{"compound": "surface reaction BH2_ads → BH_ads + H_ads on single-crystal Mo(111)", "method": "optB88-vdW//rev-vdW-DF2", "remark": "the same calculation in rev-vdW-DF2 missed its lab check", "intrinsic activation energy of the surface step, from the adsorbed reactant [eV]": 0.49}
{"compound": "gaseous Nb(NEt2)⁺", "system": "quartet, rearranged, cation of: (diethylamido)niobium", "method": "ωB97X-D3(BJ)", "d(Nb–N) [Å]": 1.890}
{"compound": "clean W(110) surface", "system": "ethanethiol adsorbed, 1.13 nm² surface unit cell", "method": "transition-state theory on rev-vdW-DF2//r2SCAN+rVV10", "remark": "this method missed its lab check on desorption", "Arrhenius desorption activation energy of the intact molecule at 250 °C [eV]": 1.65, "log10(k_des/s⁻¹) for molecular desorption at 150 °C": -2.2, "log10(k_des/s⁻¹) for molecular desorption at 250 °C": 1.6, "log10(k_des/s⁻¹) for molecular desorption at 350 °C": 4.1, "log10(k_des/s⁻¹) for molecular desorption at 450 °C": 5.9}
{"compound": "α-cristobalite SiO2(101) slab with single (Q3) silanols at a coverage of 4.9 nm⁻²", "system": "O atom (in C3H9O3Si; bonded to O and C; accepting an H bond from O) of the adsorbed product of the step O-SiMe3* + O3 → O-SiMe2(OOOMe)* (earlier: SiMe3(NMe2) binds at O-H and loses NMe2 as HNMe2), surface coverage 0.61 nm⁻²", "method": "r2SCAN ΔSCF on r2SCAN+rVV10 geometries", "remark": "not checked against measurements; the product may have lower forms", "initial-state contribution to the O 1s core-level shift relative to O bonded to O in gas-phase O3 [eV]": -0.01}
{"compound": "orthorhombic LaPdSn", "space_group": "Pnma", "system": "c > a > b", "expt.": "a = 7.638, b = 4.735, c = 7.994 Å (single crystal, single-crystal X-ray diffraction, on the paper's own axes)", "method": "r2SCAN", "length of lattice vector a [Å]": 7.711, "lattice constant b [Å]": 4.780, "unit cell dimension c [Å]": 8.002}
{"compound": "a single Rh adatom at a close-packed step of Cu(100)", "method": "r2SCAN+rVV10", "remark": "the adatom is metastable, as it's lower once it enters or rearranges the surface", "adsorption energy difference between the foot of the step and the terrace (step minus terrace, negative if the step is favored) [eV]": -0.613}
{"compound": "amorphous-phase InGaZnO4", "system": "Zn atom (with a share of the trapped electrons; neighbours O at 1.99, 2.02 and 2.03 Å; nearest metal In at 2.55 Å; 5.51 Å from the defect) at interstitial H (charge -1; as a hydroxyl; nearest metals Zn at 2.5 Å, Ga at 2.6 Å, Ga at 2.6 Å, Zn at 2.7 Å and In at 3.0 Å)", "method": "HSE06 ΔSCF on r2SCAN geometries", "remark": "not checked against measurements; a learned potential made the glass; it may ionize in a larger cell; metals trap two of the electrons, and in HSE06 such forms are almost never as stable as charge +1; includes a lasting rearrangement of the glass; without the cell's charged background, about 0.2 eV higher per unit of positive charge", "ΔEB(Zn 2p) with respect to the pristine-film Zn average [eV]": -0.10}
{"compound": "4H-silicon carbide", "system": "P–O complex (P_Si–O_C), 4H polytype, charge +1, Cs symmetry, atom: the defect's P, with 3 C as neighbours", "method": "r2SCAN", "single-atom spring constant k_max along the stiffest direction with all other atoms clamped [eV/Å²]": 23.8, "on-site IFC (intermediate axis, other atoms fixed) [eV/Å²]": 21.5, "self-force constant along the softest principal axis with the rest of the lattice frozen [eV/Å²]": 17.4}
{"compound": "a-SiOCN (11 at.% H, Si40O40N18C10H14 supercell)", "system": "reaction Si-N + H2O → Si-OH + H-N of one molecule with one Si-N bond, at one 1.68 Å bond picked for a low transition state, with the attacked Si bonded to 3 O and 1 N, and the leaving N to 1 H and 2 Si at angles of 118° and 125° to the bond, at the transition state", "method": "r2SCAN+rVV10", "remark": "the glass is a bond-switching model; the attacked bond doesn't fully break", "Bader atomic charge Q of the attacked silicon centre [e]": 3.24, "net Bader charge on the departing N [e]": -1.89, "Bader charge of the oxygen from the molecule [e]": -1.36, "Bader effective charge of the H atom that undergoes transfer [e]": 0.62}
{"compound": "N on O's site in amorphous Ga2O3", "system": "at an O site originally bonded to Ga at 1.83 Å, Ga at 1.90 Å, Ga at 1.93 Å", "method": "HSE06", "remark": "a learned potential made the glass; not checked against measurements, and a related check on crystals missed; one site in one model", "energy of the oxygen vacancy filling reaction with half a molecule of N2 (defect charge 0 unfilled and -1 filled, Fermi level at the conduction band minimum, negative if favoured) [eV]": -0.98, "energy of the oxygen vacancy filling reaction with half a molecule of N2 (defect charge +2 unfilled and -1 filled, Fermi level at the conduction band minimum, negative if favoured) [eV]": -3.00}
{"compound": "Si0.5Ge0.5(100)-(2×1), with one H on each dimer atom", "system": "etch step (*Si)2SiF2 + HF(g) + H2O(g) → (*Si)SiF3 + *SiH + H2O(g) (HF breaking the Si-Si back bond, with H2O as the proton's relay; once the site has reacted with 1 HF), at the Si that starts bonded to F at 1.60, F at 1.61, Si at 2.34 and Si at 2.35 Å, whose 2.35 Å bond breaks, 1.22 nm² cell", "method": "r2SCAN+rVV10", "remark": "not checked against measurements; one random arrangement of the alloy", "combined adsorption energy E_ads of both molecules in the pre-reaction complex (negative if favourable) [eV]": -0.90, "overall reaction energy (isolated reactants to isolated products) [eV]": -1.30, "energy change on forming the adsorbed products from the separated reactants [eV]": -1.46, "desorption energy of the gas-phase product [eV]": 0.16}
{"compound": "Ir (fcc) sigma-9 (221)[1-10] symmetric tilt boundary containing O", "system": "areal solute density 1/0.89 nm⁻²", "method": "PBEsol", "remark": "the same calculation in r2SCAN missed its lab check", "solute binding energy at the most stable site relative to a substitutional site in bulk Ir, negative if bound [eV]": -0.98}
{"compound": "hexagonal YRh5", "space_group": "P6/mmm", "system": "crystal structure from r2SCAN", "method": "r2SCAN", "average carrier speed at the Fermi level [×10⁵ m/s]": 4.38}
{"compound": "clean TiN(100)", "system": "tricarbonyl(1,3-cyclohexadiene)ruthenium adsorbed, 1.16 nm² surface unit cell", "method": "r2SCAN+rVV10", "d_min(C_molecule–Ti_surface) [Å]": 2.14, "d_min(O_molecule–Ti_surface) [Å]": 2.12, "maximum C-O bond strain in the molecule on adsorption [%]": 8, "q_Bader of the adsorbed molecule [e]": -1.13}
{"compound": "Ge–Ge bond rupture on HF2⁻ attack in aqueous medium (germanium represented by the cluster GeF3–GeH3)", "system": "3 added explicit waters, c(etchant) = 1 mol/L, along the associative path", "method": "ωB97M-V/SMD//B3LYP-D4", "remark": "this method missed its lab check; the change with temperature is unreliable; B3LYP-D4 and ωB97M-V disagree, so the saddle may be misplaced; ωB97M-V's barriers for Ge and SiGe are far above those from measured etch rates", "Gibbs free energy barrier at 80 °C (largest rise from the reactants or any preceding minimum) [kJ mol⁻¹]": 139.9, "log10 of the pseudo-first-order Eyring rate constant per bond in s⁻¹ at 80 °C and 1 mol/L etchant": -7.8}
{"compound": "oxygen vacancy (V_O) in amorphous indium gallium zinc oxide with In:Ga:Zn = 1:3:6", "system": "site average", "method": "HSE06", "remark": "a learned potential made the glass; probably too shallow; leaves out levels buried in the valence band, so may be too shallow; some of its traps are shallow in r2SCAN, and may ionise in a larger cell", "occupied KS defect level relative to the CBM, charge state 0 [eV]": -1.70}